DFT results

When rocksalt potassium bromide (Fm-3m) is calculated with WC, the volume is 35.2 Å³ per atom. In the lab, it shows a volume of 35.69 Å³/atom (diffraction).
We ran OFR2 on β1-trinickel silicide and found that its density of states within about 0.4 eV of the Fermi level is 0.625 states/eV per atom.